We ran r2SCAN meta-GGA on Ba5 Ga5 Sn1 in P-6m2 (-1.2% isotropic strain within the (0001) plane) and found that its lattice constant a is 5.995 Å, its lattice parameter c is 10.90 Å, its ρ is 5.650 g cm⁻³, its mean nearest-neighbour distance is 3.110 Å, its d_min(Ba–first shell) is 3.461 Å and its largest Ba–ligand distance in the first coordination shell is 4.463 Å. When unstrained Ba5 Ga5 Sn1 (P-6m2) is measured, a = 5.995, c = 10.86 Å (diffraction).